Formula  Space group  Case  Theory  Result  expt.
zinc-blende ZnTe  -  -  r²SCAN  largest eigenvalue of κ_lat (r2SCAN, phonon BTE, T = 300 K) 19.12 W m⁻¹ K⁻¹  -
magnesium cadmium selenide Mg2CdSe3  Cc, no. 9  -  r2SCAN+rVV10  largest eigenvalue of κ_lat (r2SCAN, phonon BTE, T = 300 K) 5.67 W m⁻¹ K⁻¹  -
bismuth gallium telluride BiGa2Te4  P4/nnc, no. 126  -  r2SCAN+rVV10  largest eigenvalue of κ_lat (r2SCAN, phonon BTE, T = 300 K) 2.58 W m⁻¹ K⁻¹  -
gallium aluminum nitride GaAl3N4  Cm, no. 8  -  r²SCAN  largest eigenvalue of κ_lat (r2SCAN, phonon BTE, T = 300 K) 173.15 W m⁻¹ K⁻¹  -
copper gallium tin selenide Cu3Ga3SnSe8  P-4, no. 81  temperature: 300  r²SCAN  largest eigenvalue of κ_lat (r2SCAN, phonon BTE, T = 300 K) 5.31 W m⁻¹ K⁻¹; average lattice thermal conductivity κL at 300 K without isotope scattering (Boltzmann transport equation, r2SCAN) 5.30 W m⁻¹ K⁻¹; r2SCAN BTE 4ph share of heat-carrying phonon scattering at T = 300 K 10.3 %; thermal-conductivity-weighted median phonon mean free path at 300 K from r2SCAN BTE calculations 147.8 nm; r2SCAN phonon thermal conductivity in the a direction at 300 K from Boltzmann transport theory 5.31 W m⁻¹ K⁻¹; BTE-calculated b-direction phonon thermal conductivity κph at 300 K in r2SCAN 5.31 W m⁻¹ K⁻¹  -
scandium uranium oxide Sc2UO6  P42/mnm, no. 136  -  r²SCAN  largest eigenvalue of κ_lat (r2SCAN, phonon BTE, T = 300 K) 9.02 W m⁻¹ K⁻¹  -
lithium copper oxide LiCuO  I4/mmm, no. 139  -  r²SCAN  largest eigenvalue of κ_lat (r2SCAN, phonon BTE, T = 300 K) 8.45 W m⁻¹ K⁻¹  -
Sc2SeS2  Immm, no. 71  -  r2SCAN+rVV10  largest eigenvalue of κ_lat (r2SCAN, phonon BTE, T = 300 K) 13.60 W m⁻¹ K⁻¹  -
chalcopyrite BeGeAs2  -  -  r²SCAN  largest eigenvalue of κ_lat (r2SCAN, phonon BTE, T = 300 K) 46.46 W m⁻¹ K⁻¹; r2SCAN isotope effect P = (κ_pure − κ_nat)/κ_nat on the lattice thermal conductivity at 300 K 5.9 %  -
ThRu2P2  Pnma  -  r²SCAN  largest eigenvalue of κ_lat (r2SCAN, phonon BTE, T = 300 K) 10.95 W m⁻¹ K⁻¹  -
sodium palladium carbide Na2PdC2  P-3m1, no. 164  -  r²SCAN  largest eigenvalue of κ_lat (r2SCAN, phonon BTE, T = 300 K) 13.18 W m⁻¹ K⁻¹  -
MgSc2S4  Fd-3m  -  r²SCAN  largest eigenvalue of κ_lat (r2SCAN, phonon BTE, T = 300 K) 10.37 W m⁻¹ K⁻¹; r2SCAN isotope effect P = (κ_pure − κ_nat)/κ_nat on the lattice thermal conductivity at 300 K 0.61 %  -
ZnSb2O6  P42/mnm  -  r²SCAN  largest eigenvalue of κ_lat (r2SCAN, phonon BTE, T = 300 K) 19.87 W m⁻¹ K⁻¹  -
alpha-GaO(OH)  Pnma  -  r²SCAN  largest eigenvalue of κ_lat (r2SCAN, phonon BTE, T = 300 K) 17.52 W m⁻¹ K⁻¹; r2SCAN isotope effect P = (κ_pure − κ_nat)/κ_nat on the lattice thermal conductivity at 300 K 0.78 %  -
beta-silicon nitride  -  temperature: 300  r²SCAN  largest eigenvalue of κ_lat (r2SCAN, phonon BTE, T = 300 K) 316.72 W m⁻¹ K⁻¹; average lattice thermal conductivity κL at 300 K without isotope scattering (Boltzmann transport equation, r2SCAN) 204.42 W m⁻¹ K⁻¹; r2SCAN BTE 4ph share of heat-carrying phonon scattering at T = 300 K 1.9 %; thermal-conductivity-weighted median phonon mean free path at 300 K from r2SCAN BTE calculations 234.1 nm; r2SCAN phonon thermal conductivity in the a direction at 300 K from Boltzmann transport theory 133.00 W m⁻¹ K⁻¹; BTE-calculated b-direction phonon thermal conductivity κph at 300 K in r2SCAN 133.00 W m⁻¹ K⁻¹  thermal conductivity = 69 W/(m K) (in the basal plane, 300 K)
Rb2Sn2S3  P21/c  temperature: 300  r2SCAN+rVV10  largest eigenvalue of κ_lat (r2SCAN, phonon BTE, T = 300 K) 0.59 W m⁻¹ K⁻¹; average lattice thermal conductivity κL at 300 K without isotope scattering (Boltzmann transport equation, r2SCAN) 0.44 W m⁻¹ K⁻¹; r2SCAN BTE 4ph share of heat-carrying phonon scattering at T = 300 K 18.2 %; thermal-conductivity-weighted median phonon mean free path at 300 K from r2SCAN BTE calculations 3.7 nm; r2SCAN phonon thermal conductivity in the a direction at 300 K from Boltzmann transport theory 0.59 W m⁻¹ K⁻¹; BTE-calculated b-direction phonon thermal conductivity κph at 300 K in r2SCAN 0.37 W m⁻¹ K⁻¹  -
chalcopyrite-type zinc tin phosphide  -  -  r2SCAN+rVV10  largest eigenvalue of κ_lat (r2SCAN, phonon BTE, T = 300 K) 41.15 W m⁻¹ K⁻¹  -
silver zinc aluminum sulfide AgZn2AlS4  I-42m, no. 121  -  r2SCAN+rVV10  largest eigenvalue of κ_lat (r2SCAN, phonon BTE, T = 300 K) 4.76 W m⁻¹ K⁻¹; increase in lattice thermal conductivity on isotopic purification at 300 K (dispersion-corrected r2SCAN) 1.75 %  -
calcium cadmium oxide Ca5CdO6  C2/m, no. 12  temperature: 300, grain: 20  r²SCAN  largest eigenvalue of κ_lat (r2SCAN, phonon BTE, T = 300 K) 9.20 W m⁻¹ K⁻¹; average lattice thermal conductivity κL at 300 K without isotope scattering (Boltzmann transport equation, r2SCAN) 8.10 W m⁻¹ K⁻¹; r2SCAN BTE 4ph share of heat-carrying phonon scattering at T = 300 K 11.0 %; thermal-conductivity-weighted median phonon mean free path at 300 K from r2SCAN BTE calculations 40.9 nm; r2SCAN phonon thermal conductivity in the a direction at 300 K from Boltzmann transport theory 8.86 W m⁻¹ K⁻¹; BTE-calculated b-direction phonon thermal conductivity κph at 300 K in r2SCAN 7.05 W m⁻¹ K⁻¹  -
barium copper thorium selenide Ba2Cu2ThSe5  C2/m, no. 12  -  r2SCAN+rVV10  largest eigenvalue of κ_lat (r2SCAN, phonon BTE, T = 300 K) 2.55 W m⁻¹ K⁻¹  -
NaGeTe2  P-1, no. 2  -  r²SCAN  largest eigenvalue of κ_lat (r2SCAN, phonon BTE, T = 300 K) 1.36 W m⁻¹ K⁻¹  -
β-gallium telluride  -  -  r2SCAN+rVV10  largest eigenvalue of κ_lat (r2SCAN, phonon BTE, T = 300 K) 17.81 W m⁻¹ K⁻¹  -
Mg3TeO6  R-3  -  r²SCAN  largest eigenvalue of κ_lat (r2SCAN, phonon BTE, T = 300 K) 8.38 W m⁻¹ K⁻¹  -
AgAl3As2Te2  P-4m2, no. 115  -  r²SCAN  largest eigenvalue of κ_lat (r2SCAN, phonon BTE, T = 300 K) 3.78 W m⁻¹ K⁻¹  -
lanthanum copper tin selenide La3CuSnSe7  P63, no. 173  -  r2SCAN+rVV10  largest eigenvalue of κ_lat (r2SCAN, phonon BTE, T = 300 K) 1.34 W m⁻¹ K⁻¹  -
AgCu2AsS4  I-42m, no. 121  -  r²SCAN  largest eigenvalue of κ_lat (r2SCAN, phonon BTE, T = 300 K) 1.34 W m⁻¹ K⁻¹  -
scheelite hafnium germanate  -  -  r²SCAN  largest eigenvalue of κ_lat (r2SCAN, phonon BTE, T = 300 K) 13.83 W m⁻¹ K⁻¹  -
calcium beryllium nitride CaBe2N2  I4/mcm, no. 140  -  r²SCAN  largest eigenvalue of κ_lat (r2SCAN, phonon BTE, T = 300 K) 19.32 W m⁻¹ K⁻¹  -
AgZn2GaSe2S2  Cm, no. 8  -  r2SCAN+rVV10  largest eigenvalue of κ_lat (r2SCAN, phonon BTE, T = 300 K) 2.52 W m⁻¹ K⁻¹  -
Li2Ba2ThS5  C2/m  -  r2SCAN+rVV10  largest eigenvalue of κ_lat (r2SCAN, phonon BTE, T = 300 K) 3.60 W m⁻¹ K⁻¹  -
lead yttrium oxide Pb2Y2O7  Fd-3m, no. 227  -  r²SCAN  largest eigenvalue of κ_lat (r2SCAN, phonon BTE, T = 300 K) 4.62 W m⁻¹ K⁻¹  -
lanthanum scandium oxide La3ScO6  R-3, no. 148  -  r²SCAN  largest eigenvalue of κ_lat (r2SCAN, phonon BTE, T = 300 K) 5.58 W m⁻¹ K⁻¹  -